[r2SCAN meta-GGA] cubic SrTiF6 (strontium titanium fluoride) in Fm-3m, cubic: distance to the next valence band = 0.00 eV
[r2SCAN meta-GGA] Sr2NiGe2 in C2/m: volume = 24.2 Å³ per atom
[r2SCAN meta-GGA] monoclinic intermetallic Ca2Ag2Ga3 in C2/m, monoclinic: colour CIELAB (L*) = 83, colour CIELAB (a*) = 0.00, colour CIELAB (b*) = 1, colour CIELAB (C*) = 1
[r2SCAN meta-GGA] monoclinic Ca3PtGe3 (calcium platinum germanide) in C2/m, monoclinic: resistivity times mean free path along worst axis = 61.7 ×10⁻¹⁶ Ω m²
[r2SCAN+U] tetragonal CrF3 (chromium fluoride) in P4/mbm, tetragonal: hole mass (in the ab plane) = 7.4 m_e, hole mass (along c) = 3.5 m_e
[r2SCAN meta-GGA] monoclinic intermetallic Ti2NiPdSn2 in Pm, monoclinic: electrons per atom (filled shells, Sn 5s) = 1.4, band centre from the valence band top (filled shells, Sn 5s) = -7.76 eV, electrons per atom (filled shells, Sn 5p) = 3.2, band centre from the valence band top (filled shells, Sn 5p) = -2.70 eV
[r2SCAN meta-GGA] tetragonal intermetallic Y2Pd4Ga3Sn in P-4m2, tetragonal: resistivity times mean free path along worst axis = 26.5 ×10⁻¹⁶ Ω m²
[r2SCAN meta-GGA] NiRh2Zn in P4/mmm: formation energy = -0.17 eV per atom
[r2SCAN+rVV10] monoclinic SrSeS2 in C2/c, monoclinic: calculated least direct gap = 0.95 eV
[r2SCAN meta-GGA] YPd2Ga3 in Cmcm: interband ε2 (3 eV) = 13, interband ε2 (5 eV) = 8.0
[r2SCAN+rVV10] NbSeBr3 in P2/c: volume = 28.3 Å³ per atom [measured: volume 28.31 Å³/atom (293 K, diffraction)]
[r2SCAN meta-GGA] rhombohedral intermetallic SrIr6In12 in R-3m, rhombohedral: field gradient Vzz (Sr) = -2.17 ×10²¹ V/m², field gradient's asymmetry (Sr) = 0.00, quadrupole coupling size (Sr) = 16.0 MHz, highest NQR line (Sr) = 2.66 MHz